Crystal & Symmetry & System & Functional & Remark & Result & experiment \\
\hline
Bi2RuFeO6 & R3 & - & LDA & doubtful: it includes the strain energy of another functional's geometry & heat of formation -1.38 eV per atom & - \\
cubic lithium bismuthide & Fm$\bar{3}$m & - & PBE & - & electron effective mass m* 0.34 m_e & - \\
In3Al2P3As2 & Cm & -0.75% biaxial strain in the (001) plane & PBEsol & - & strain energy 1.011 meV/atom; direction-averaged in-plane stress σ$_{ip}$ (positive for tension) -0.876 GPa & - \\
Ca$_5$Ni$_2$Ag & I4/mcm & - & PBE & - & lattice parameter a 7.621 Å; c-axis length 14.61 Å & - \\
Lu$_2$YN$_3$ & Immm & - & PBE & - & crystallographic density D$_x$ 9.559 g/cc; avg. NN distance r$_{NN}$ 2.386 Å; lattice parameter a 3.401 Å; b-axis lattice constant 4.813 Å; c-axis length 10.21 Å; ⟨d$_{NN}$⟩ (Lu site, 6-fold coordination) 2.397 Å & - \\
In$_2$Sn$_2$O$_7$ & Fd$\bar{3}$m & at 6 GPa & PBEsol & - & direction-averaged hole mass m$_h$ (harmonic mean) 0.878 m_e & - \\
In$_2$CS & P3m1 & - & PET-OMAD-S (machine-learned potential) & - & lowest zone-centre optic mode frequency (negative when imaginary) 66.83 cm⁻¹ & - \\
HfNi$_5$ & F$\bar{4}$3m & - & PBE & - & volume 12.4 A^3/atom & - \\
Ni$_2$CuSn & Ama2 & -2.4% biaxial strain in the (001) plane & PBEsol & - & volume 12.6 A^3/atom & unstrained Ni2CuSn (Fm-3m): volume 13.05 Å³/atom (diffraction) \\
Co$_3$Ag & Pmmm & +3% biaxial strain in the (001) plane & EAM (force field) & - & strain energy 13.37 meV/atom; direction-averaged in-plane stress σ$_{ip}$ (positive for tension) 5.577 GPa & - \\
TaTi3Zn2Si2 & Cmcm & - & PET-MAD-S 1.6 (machine-learned potential) & - & bulk modulus 135 GPa & - \\
silver & Im$\bar{3}$m & - & LDA & doubtful & N(E) within ~0.2 eV of E$_F$ 0.290 states/eV per atom & - \\
zinc silicon nitride & P3m1 & - & HSE06 & - & theoretical E$_{gap}$ 1.84 eV & - \\
GaAlSb$_2$ & P$\bar{4}$m2 & - & PBEsol & - & lowest zone-centre optic mode frequency (negative when imaginary) 52.25 cm⁻¹ & - \\
rocksalt titanium carbide & - & - & rSCAN & - & N(E) within ~0.2 eV of E$_F$ 0.130 states/eV per atom & - \\
KTlI$_2$ & P4/mmm & - & MACE-MPA-0 (machine-learned potential) & without LO-TO splitting & maximum zone-center phonon frequency (no LO-TO splitting) 110 cm⁻¹ & - \\